Formula & Symmetry & Case & Theory & Remark & Highest optical phonon frequency at Γ [1/cm] & experiment \\
\hline
rhombohedral SSeZn2 & No. 160 & ε_[0001] = -0.8%, uniaxial & DFT (PBEsol) & without LO-TO splitting & 305 & - \\
tetragonal Co9MoTaTi & No. 99 & - & MACE-MPA-0 (machine-learned potential) & without LO-TO splitting & 270 & - \\
alpha-titanium & - & ε_[0001] = +1.5%, uniaxial & EAM (force field) & without LO-TO splitting & 303 & - \\
hexagonal gallium arsenide & No. 194 & constrained to the AlAs lattice & DFT (PBEsol) & without LO-TO splitting & 206 & unstrained GaAs (F-43m): highest zone-centre phonon 269.1 cm⁻¹ (polycrystal, 295 K, micro-Raman) \\
MoSeTe & - & 2D form & MACE-MPA-0 (machine-learned potential) & without LO-TO splitting & 300 & - \\
trigonal AuCuSn2 & No. 164 & ε_[0001] = -1.2%, uniaxial & DFT (PBEsol) & without LO-TO splitting & 224 & - \\
K2PtSeS & Pmmm & - & DFT-LDA & without LO-TO splitting & 347 & - \\
cubic CGe3Ta4 & No. 215 & - & DFT-LDA & without LO-TO splitting & 600 & - \\
orthorhombic Al3As2P & No. 44 & constrained to the Ga3PAs2 lattice & GFN1-xTB (tight binding) & without LO-TO splitting & 344 & - \\
NaLaTi2O6 & P4/mmm & - & SevenNet-0 (machine-learned potential) & without LO-TO splitting & 724 & - \\
trigonal Mo4SSe4Te3 & No. 156 & - & PET-OMat-S+D3(BJ) (machine-learned potential) & without LO-TO splitting & 423 & - \\
TaSbSe5 & P2/m & - & MACE-MPA-0 (machine-learned potential) & without LO-TO splitting & 240 & - \\
cubic GaIn3N4 & No. 215 & - & r2SCAN meta-GGA & without LO-TO splitting & 611 & - \\
cubic perovskite potassium niobate & - & - & DFT (PBE) & without LO-TO splitting & 466 & highest zone-centre phonon 826 cm⁻¹ (cubic, 710 K, LO3 mode, IR reflectance) \\
Mo2SSe3 & P3m1 & -0.75% biaxial strain in the (0001) plane & PBE+D3(BJ) & without LO-TO splitting & 435 & - \\
rhombohedral GeSi & No. 166 & ε_[11-20] = -2%, uniaxial & PET-OMat-S (machine-learned potential) & without LO-TO splitting & 459 & Si0.5Ge0.5 (diamond-type random alloy, Fd-3m): highest zone-centre phonon 490 cm⁻¹ (film, 300 K, Raman scattering) \\
trigonal AlGaInSb3 & No. 156 & ε_[11-20] = +3.6%, uniaxial & MACE-MPA-0 (machine-learned potential) & without LO-TO splitting & 283 & - \\
t-selenium & - & - & r2SCAN meta-GGA & without LO-TO splitting & 245 & highest zone-centre phonon 237 cm⁻¹ (trigonal, A1 Raman) \\
rhombohedral Cr3Li4NiO8 & No. 166 & - & PET-OMat-S (machine-learned potential) & not the ground state; without LO-TO splitting & 563 & - \\
Sc4YB2N7 & Cm & - & PET-OMat-S (machine-learned potential) & without LO-TO splitting & 1401 & - \\
indium phosphide & - & strained +3.6% in shear between [110] and [001] & r2SCAN meta-GGA & without LO-TO splitting & 299 & unstrained InP (zinc blende, F-43m): highest zone-centre phonon 305 cm⁻¹ (single crystal, 300 K, Raman scattering) \\
monoclinic Li2NiS4Ti & No. 10 & - & PET-OMat-S (machine-learned potential) & without LO-TO splitting & 419 & - \\
2H-gallium antimonide & - & - & DFT (PBEsol) & without LO-TO splitting & 221 & GaSb (zinc blende, F-43m): highest zone-centre phonon 225.6 cm⁻¹ (Raman scattering) \\
wurtzite aluminum phosphide & - & -1% biaxial strain parallel to (0001) & revPBE+D3(BJ) & without LO-TO splitting & 459 & - \\
rhombohedral LuY & No. 166 & - & SevenNet-l3i5 (machine-learned potential) & without LO-TO splitting & 87 & - \\
TaNbP2 & Imm2 & -3% biaxial strain in the (010) plane, other dimensions held & PET-MAD-S 1.6 (machine-learned potential) & without LO-TO splitting & 409 & - \\
TiSiCO6 & P2 & - & SevenNet-0+D3(BJ) (machine-learned potential) & without LO-TO splitting & 1208 & - \\
rhombohedral Al2AsP & No. 160 & ε_[0001] = +0.5%, uniaxial & DFT (PBEsol) & without LO-TO splitting & 414 & - \\
rhombohedral CdSe2Zn & No. 160 & - & DFT-LDA & without LO-TO splitting & 219 & - \\
tetragonal AlN4Sc3 & No. 123 & - & PET-OMAD-S+D3(BJ) (machine-learned potential) & without LO-TO splitting & 776 & - \\
Hg2Ca2AsSb & P4mm & - & PET-OMat-S (machine-learned potential) & without LO-TO splitting & 197 & - \\
orthorhombic HfO8Ti2W & No. 25 & - & DFT (PBEsol) & without LO-TO splitting & 947 & - \\